First-principles data

Task: estimate the GGA-PBEsol result for RhCu (Pmma) (-2.4% uniaxial strain along [010]).
Answer: calculated band gap 0.0 eV

Task: estimate the MACE-MPA-0 (machine-learned potential) result for Hg2CdS3 (Imm2).
Answer: bulk modulus 49 GPa

Q: What does LDA+U give for Mg4TiSnO8 (P2/m) (remark: doubtful)?
A: The mean electron mass is 1.74 m_e.

Task: estimate the PET-OMat-S (machine-learned potential) result for ordered KCl0.8I0.2 (R-3m) (at 4 GPa).
Answer: volume 29 Å³/atom

Q: What does GGA-PBEsol give for TiCaAsCl (Pmm2)?
A: The energy of formation is -1.0 eV/atom.

Q: What does PBE+D3(BJ) give for ordered Mg0.75Zn0.25O (R-3m) (-0.5% uniaxial strain along [11-20])?
A: The energy relative to the unstrained cell is 0.241 meV/atom and the uniaxial stress, positive in tension is -1.433 GPa.

Q: What does GGA-PBEsol give for Cu2O (cuprous oxide) (Pn-3m) (-1.2% biaxial strain in the (110) plane)?
A: The lowest optical phonon at the zone centre (negative if imaginary) is 60.25 cm⁻¹.

Task: estimate the GGA-PBE result for ScLaMgO4 (I4mm) (at 2 GPa).
Answer: calculated smallest direct gap 2.876 eV

Q: What does GGA-PBEsol give for In2GaAlO6 (R3) (+0.5% biaxial strain in the (11-20) plane)?
A: The strain normal to the (11-20) plane is -0.422 %.

Task: estimate the GGA-PBEsol result for Co2IrSi6 (P-3m1).
Answer: energy of formation -0.6 eV/atom

Q: What does GGA-PBE give for Zr2N2O (I4/mmm)?
A: The shear modulus (Hill average) is 39.24 GPa, the Young's modulus (Hill average) is 108.2 GPa, the highest zone-centre vibration of the computed cell is 803.8 cm⁻¹, the Poisson's ratio (Hill average) is 0.379, the longitudinal speed of sound in a polycrystal is 6.938 km/s and the transverse speed of sound in a polycrystal is 3.060 km/s.

Task: estimate the GGA-PBEsol result for C14 Mn2Ta (-0.8% biaxial strain in the (0001) plane).
Answer: density of states within about 0.4 eV of the Fermi level 1.394 states/eV per atom, energy relative to the unstrained cell 2.381 meV/atom and mean in-plane stress, positive in tension -3.628 GPa

Task: estimate the r²SCAN result for Mg2YbSb2 (P-3m1) (remark: 4f levels left out).
Answer: shear modulus (Hill average) 31.69 GPa, Young's modulus (Hill average) 77.28 GPa, elastic constant C11 91.36 GPa, elastic constant C12 30.29 GPa and elastic constant C13 23.01 GPa

Task: estimate the GGA-PBEsol result for HfSi (Cmmm).
Answer: density of states within about 0.2 eV of the Fermi level 0.426 states/eV per atom and mean Fermi velocity 5.202 10⁵ m/s

Q: What does PET-OMAD-S (machine-learned potential) give for ordered Si0.5Ge2.5N4 (Pm) (-0.75% uniaxial strain along [001])?
A: The volume is 12 Å³/atom.

Q: What does GGA-PBE give for PtTiSi (F-43m) (+1% uniaxial strain along [001], other dimensions held)?
A: The mean distance to the nearest neighbour is 2.562 Å, the shortest distance from Pt to its first shell of neighbours is 2.562 Å and the longest distance from Pt to its first shell of neighbours is 2.562 Å.

Task: estimate the MACE-MPA-0 (machine-learned potential) result for ordered Mg0.5Zn0.5O (R-3m) (+1% uniaxial strain along [11-20]).
Answer: lowest optical phonon at the zone centre (negative if imaginary) 101.5 cm⁻¹

Q: What does optB88-vdW give for Ga3InSeS3 (P3m1) (-3% uniaxial strain along [0001], other dimensions held)?
A: The energy relative to the unstrained cell is 3.402 meV/atom and the uniaxial stress, positive in tension is -1.605 GPa.

Q: What does GGA-PBE give for a two-dimensional crystal of Bi3SbSe6?
A: The ionization energy is 5.7 eV.

Task: estimate the RPBE result for SrHfSb6 (Cm).
Answer: density of states within about 0.2 eV of the Fermi level 0.476 states/eV per atom

Q: What does GGA-PBE give for AlSr2SbO6 (Fm-3m) (+2.25% uniaxial strain along [110]) (remark: without LO-TO splitting)?
A: The top optical phonon is 767 cm-1.

Q: What does GW (G₀W₀@PBE) give for PtSnS4 (C2/m) (+1.5% biaxial strain in the (001) plane)?
A: The calculated smallest direct gap is 1.969 eV.

Q: What does GGA-PBE give for NiCo2Cu (Pmm2)?
A: The net moment is 1.0 μB/atom.

Task: estimate the GGA-PBEsol result for Co2BaAs2 (I4/mmm) (+4.5% biaxial strain in the (001) plane).
Answer: density of states within about 0.2 eV of the Fermi level 0.688 states/eV per atom, spin polarisation near the Fermi level 24.45 %, largest spin moment on one atom 0.535 μB, energy relative to the unstrained cell 9.747 meV/atom and mean in-plane stress, positive in tension 2.487 GPa

In experiments on Cu3Pd (Pm-3m), the volume is 12.56 Å³/atom (diffraction).
Task: estimate the MACE-MPA-0 (machine-learned potential) result for L12 Cu3Pd (Pm-3m).
Answer: volume 13 Å³/atom

Measurements on SrRuO3 (orthorhombic, Pnma) find a density of 6.484 g/cm³.
Q: What does LDA give for cubic SRO (Pm-3m)?
A: The density is 6.766 g/cm³, the mean distance to the nearest neighbour is 2.097 Å, the lattice constant a is 3.873 Å and the shortest distance from Ru to another atom is 1.936 Å.

Q: What does r²SCAN give for NbTiHf2N4 (Imma) (Imma order with 62% unlike pairs)?
A: The density is 10.58 g/cm³, the mean distance to the nearest neighbour is 2.204 Å, the lattice constant a is 6.279 Å, the lattice constant b is 8.852 Å and the lattice constant c is 6.254 Å.

Task: estimate the GGA-PBE result for ordered Ge1.5Si1.5N4 (R3) (-1.2% biaxial strain in the (10-10) plane).
Answer: calculated smallest direct gap 3.039 eV

Task: estimate the LDA result for a sheet of C (+1.2% biaxial strain in its plane) (remark: without LO-TO splitting).
Answer: top optical phonon 1555 cm-1

Task: estimate the PET-MAD-S 1.6 (machine-learned potential) result for SnP (tin monophosphide) (F-43m).
Answer: volume 30 Å³/atom

Task: estimate the GGA-PBEsol result for a two-dimensional crystal of WSSe (+2% uniaxial strain along a shortest lattice vector).
Answer: mean electron mass 0.30 m_e

Q: What does MACE-MPA-0 (machine-learned potential) give for Fe6LiGe3Si (R3m) (-2.4% uniaxial strain along [0001])?
A: The volume is 12 Å³/atom.